As measured, YCuO2 (P63/mmc) has a = 3.522, c = 11.42 Å (powder). According to PBEsol, 2H-YCuO2 [P63/mmc] has a lattice constant a of 3.515 Å and a lattice constant c of 11.25 Å.

At the r²SCAN level, LaPdAuGe2 [P4/nmm] shows a lattice constant a of 4.439 Å, a lattice constant c of 10.23 Å, a density of 9.681 g/cm³, a mean distance to the nearest neighbour of 2.685 Å and a shortest distance between two atoms of 2.456 Å.

According to r2SCAN+rVV10, Cu-site Au in LaCu2Sb2Se2O4 [I4/mmm] (site fraction 1/8) has a lattice constant a of 3.853 Å, a lattice constant c of 24.82 Å, a mean distance from the doped site to its 8 nearest neighbours of 2.672 Å and a change in volume per atom of 0.875 %.

At the r²SCAN level, Pt7Au2 [P-31m] shows a lattice constant a of 4.863 Å, a lattice constant c of 6.933 Å, a density of 20.58 g/cm³, a mean distance to the nearest neighbour of 2.792 Å and a shortest distance between two atoms of 2.784 Å.

According to r²SCAN, Zn substituting for Ga in Y2Ir3Ga [R-3m] (1 in 4) has a lattice constant a of 5.536 Å, a lattice constant c of 12.08 Å, a mean distance from the doped site to its 6 nearest neighbours of 2.582 Å and a change in volume per atom of -0.160 %.

According to HSE06, O-site N (site 3 of 4) in strontium tetraborate [Pmn21] (site fraction 1/28) has a lattice constant a of 10.76 Å, a lattice constant b of 4.445 Å, a lattice constant c of 4.230 Å, a mean distance from the doped site to its 2 nearest neighbours of 1.486 Å and a change in volume per atom of 0.724 %.

According to r²SCAN, Mn-site Cu in B2 NiMn (site fraction 1/16) has a lattice constant a of 2.909 Å, a mean distance from the doped site to its 8 nearest neighbours of 2.537 Å and a change in volume per atom of -1.036 %.

At the PBEsol level, ZrCuSi2 [P4/nmm] shows a lattice constant a of 3.680 Å, a lattice constant c of 8.947 Å, a density of 5.781 g/cm³, a mean distance to the nearest neighbour of 2.533 Å and a shortest distance between two atoms of 2.399 Å.